Crystal, Symmetry, System, Functional, Remark, Result, observed
ScCu4Al, "F-43m, No. 216", -, SevenNet-0 (machine-learned potential), without LO-TO splitting, highest-frequency Γ mode without LO–TO splitting 321 cm^-1, -
HfSnO4, "P-421m, No. 113", -, r2SCAN+SOC, -, volume per atom 12.3 A^3/atom, -
Nb2Ga, "P-62m, No. 189", keeping the Nb2Si lattice, WC, -, calculated band gap Eg 0.00 eV, -
GaAl2BSb4, "P3m1, No. 156", -, DFT-PBEsol, -, bulk modulus B0 59 GPa, -
SnMoS2Se2, "P3m1, No. 156", -, optB88-vdW, -, mean density of states in a window of roughly ±0.4 eV centred on EF 0.413 states/eV per atom, -
AgPb2Br5, "C2/c, No. 15", -, PBEsol0+SOC, -, calculated band gap Eg 3.04 eV, -
MnTe, "Cmc21, No. 36", -2.4% equibiaxial strain in (100), DFT-HSE06, -, volume per atom 31.7 A^3/atom, "unstrained MnTe (P63/mmc): volume 25.70 Å³/atom (300 K, diffraction)"
wolframite InTaO4, -, -, DFT-r2SCAN, -, volume per atom 12.1 A^3/atom, volume 11.98 Å³/atom (diffraction)
SnGe4S2Te3, "Cm, No. 8", -, DFT-r2SCAN, without LO-TO splitting, highest-frequency Γ mode without LO–TO splitting 268 cm^-1, -
Ta3RhPt2, "P4/mmm, No. 123", -, DFT-PBEsol, -, electron-phonon resistivity at 300 K 15.5 μΩ cm, -
KYS2, P-3m1, -, vdW-DF2, -, volume per atom 27.7 A^3/atom, "KYS2 (R-3m): volume 25.54 Å³/atom (293 K, diffraction)"
MgTiAg4, Cmmm, -, PET-OMAD-S (machine-learned potential), -, Hill shear modulus 32.93 GPa; Hill Young's modulus EH 89.43 GPa; Poisson's ratio from the Hill-averaged bulk and shear moduli 0.358; polycrystalline longitudinal sound velocity 4.222 km/s; S-wave velocity of the polycrystalline material 1.988 km/s; Debye characteristic temperature from elastic data 260.4 K, -
SrCa3O4, "Pm-3m, No. 221", +2% equibiaxial strain in (001), DFT-HSE06, -, calculated band gap Eg 4.87 eV, -
K2Ca2SbBi, P4mm, -, DFT-PBEsol, -, bulk modulus B0 19 GPa, -
Ba4Te3O, "Pm-3m, No. 221", -, r2SCAN+D3(BJ), without LO-TO splitting, highest-frequency Γ mode without LO–TO splitting 134 cm^-1, -
Mg3Rh2Cu, "Cmmm, No. 65", -, PET-OMat-S (machine-learned potential), -, Hill shear modulus 53.67 GPa; Hill Young's modulus EH 136.7 GPa; Poisson's ratio from the Hill-averaged bulk and shear moduli 0.273; polycrystalline longitudinal sound velocity 5.251 km/s; S-wave velocity of the polycrystalline material 2.933 km/s; Debye characteristic temperature from elastic data 392.6 K, -
LaAl2Si2, "P-3m1, No. 164", -, DFT-PBEsol, -, bulk modulus B0 79 GPa, -
CdSn2Se2Te, P3m1, +3% biaxial strain in the (0001) plane, DFT-HSE06, -, calculated lowest direct band-gap energy E_dir 0.433 eV; total energy per atom referenced to zero strain 10.98 meV per atom; mean in-plane stress σ∥ (positive = tensile) 2.089 GPa, -
NaLi2Sb, "R3m, No. 160", -, PET-OMat-S (machine-learned potential), without LO-TO splitting, highest-frequency Γ mode without LO–TO splitting 386 cm^-1, -
Cu2SiTe3, "Cm, No. 8", -, PET-OMat-S (machine-learned potential), -, Γ-point frequency of the computational cell's topmost phonon branch 339.3 cm^-1, -
Nb2B3, "Imm2, No. 44", keeping the W2B3 lattice, r2SCAN-L, -, calculated band gap Eg 0.00 eV, -
Sc2AuAl3, "R-3m, No. 166", -, WC+SOC, -, mean density of states in a window of roughly ±0.2 eV centred on EF 0.785 states/eV per atom, -
Ca2AuP, "Fm-3m, No. 225", keeping the Ba2AuP lattice, B1WC, -, calculated lowest direct band-gap energy E_dir 0.567 eV, -
Ca3MgSe4, "P-43m, No. 215", -, PET-OMAD-S (machine-learned potential), -, ΔE_mix vs. F-43m MgSe and F-43m CaSe 16.69 meV per atom, -
NbPtGa, "F-43m, No. 216", uniaxially strained by +1% along [001], DFT-r2SCAN, -, volume per atom 18.3 A^3/atom, -
PtRh, Pmmn, -, DFT (LDA), -, mean density of states in a window of roughly ±0.2 eV centred on EF 1.596 states/eV per atom; avg. Fermi velocity vF 3.479 10⁵ m/s, -
LiScSn2O6, "R3, No. 146", uniaxially strained by -1.2% along [0001], DFT-r2SCAN, -, total energy per atom referenced to zero strain 1.014 meV per atom; applied uniaxial stress (σ > 0 for tension) -2.344 GPa, -
InAl2PAs2, "Cm, No. 8", -, PET-OMat-S (machine-learned potential), without LO-TO splitting, highest-frequency Γ mode without LO–TO splitting 402 cm^-1, -
Pt10SnGe, "P-1, No. 2", -, PET-OMAD-S (machine-learned potential), -, ΔEf -0.19 eV atom⁻¹, -
Ti2IrN, "R-3m, No. 166", -, DFT-PBEsol, -, ΔEf -1.32 eV atom⁻¹, -
La2Cu3Si, Pmm2, -, DFT-HSE06, -, ΔEf -0.40 eV atom⁻¹, -
In3GaP3As, "Amm2, No. 38", -, r2SCAN+rVV10, -, volume per atom 24.7 A^3/atom, -